Compound & Symmetry & Case & Theory & Remark & Result & experiment \\
\hline
monoclinic AlGa2SbTe3 & No. 8 & in the Ga2AlAsTe3 lattice & hybrid DFT (HSE06) & - & calculated band-gap energy 0.87 eV & - \\
orthorhombic GeO2 & No. 33 & - & ωB97X & - & volume per atom 15.9 A^3/atom & GeO2 (P42/mnm): volume 9.26 Å³/atom (diffraction) \\
Cd2ZnSeTe2 & I-4m2 & +2.4% shear strain between [001] and [100] & DFT (PBEsol) & without LO-TO splitting & top zone-centre optical mode 186 cm^-1 & - \\
cubic Tl2SCl6 & No. 225 & - & PET-OMAD-S (machine-learned potential) & - & Hill shear modulus 9.30 GPa; Young's modulus (Voigt–Reuss–Hill average) 24.09 GPa; elastic tensor component C11 28.79 GPa; elastic tensor component C12 15.10 GPa; elastic tensor component C44 11.41 GPa; VRH Poisson's ratio 0.296 & - \\